First-principles data

W$_3$MoS$_8$ (tungsten molybdenum sulfide) (P$\bar{6}$m2) (strained +2.4% in shear between [0001] and [11$\bar{2}$0]) was studied in LDA, where its theoretical VBM–CBM gap equals 0.80 eV. Experiment gives Mo0.25W0.75S2 (alloy, P63/mmc) an optical gap of 1.9 eV (1 layer, reflectance contrast at room temperature). HgSi4 (Ccce) (on the lattice of CuSi4) was studied in LDA, where its theoretical VBM–CBM gap equals 0.00 eV. A freestanding sheet of InBi$_2$SbTe$_6$ (+2% equibiaxial in-plane strain) was studied in rSCAN, where its theoretical VBM–CBM gap equals 0.80 eV. Pd3PtSe4S4 (P-1) (+1.5% biaxial strain in the (001) plane) was studied in HSE (remark: doubtful: so small a gap may close between the k-points), where its theoretical VBM–CBM gap equals 0.03 eV.